DFT results

evGW@r2SCAN run on PbSnS2 (space group Amm2), (001) plane strained biaxially by +2%, remaining dimensions unchanged (remark: doubtful: the k-points may have missed a band edge, or a crossing of bands) finished: calculated minimum direct band gap = 1.740 eV
r2SCAN meta-GGA run on Ga2In2P3As (space group I-4m2) finished: cell volume per atom = 24 Å3/atom
PET-OMat-S+D3(BJ) (machine-learned potential) run on CH2ClI (space group Pna21), +0.5% biaxial strain in the (001) plane finished: cell volume per atom = 19 Å3/atom; vs experiment: unstrained CH2ClI (Pna21): volume = 20.71 Å³/atom (180 K, diffraction)
r2SCAN+SOC run on Ca5Ag4Al (space group P4/mmm) finished: formation energy = -0.3 eV atom⁻¹
HSEsol run on ordered PbSe0.75Te0.25, isolated sheet (remark: doubtful) finished: harmonic average of the effective mass of holes over crystal directions = 0.124 mₑ
r2SCAN meta-GGA run on Zn2Sb2O7 (space group C2/m), +1.2% uniaxial strain along [001] finished: average electron effective mass = 0.29 mₑ
r2SCAN meta-GGA run on Hf4Fe3Ir (space group P4/mmm) finished: Debye temperature Θ_D from the average sound velocity = 295.8 K
BEEF-vdW run on Ta4VCo5 (space group P4/mmm) (remark: doubtful: it includes the strain energy of another functional's geometry) finished: formation energy = -0.1 eV atom⁻¹
DFT (PBEsol) run on BeCd4S5 (space group R3m) finished: average electron effective mass = 0.15 mₑ
vdW-DF-cx run on Rb2LaYTe4 (space group P2/m) finished: calculated minimum direct band gap = 1.364 eV
rSCAN run on CuAl2-type Ta2Ni finished: calculated E_gap = 0.0 eV; vs experiment: band gap = 0 eV (C16, a metal, no gap)
MACE-MPA-0 (machine-learned potential) run on NbCu2 (space group I4/mmm), lattice fixed to that of MoCu2 finished: modulus of rigidity (Hill average) = 46.99 GPa, Hill Young's modulus E_H = 129.7 GPa, elastic modulus C11 = 241.4 GPa, elastic modulus C12 = 144.3 GPa, elastic modulus C13 = 158.4 GPa, elastic modulus C33 = 222.7 GPa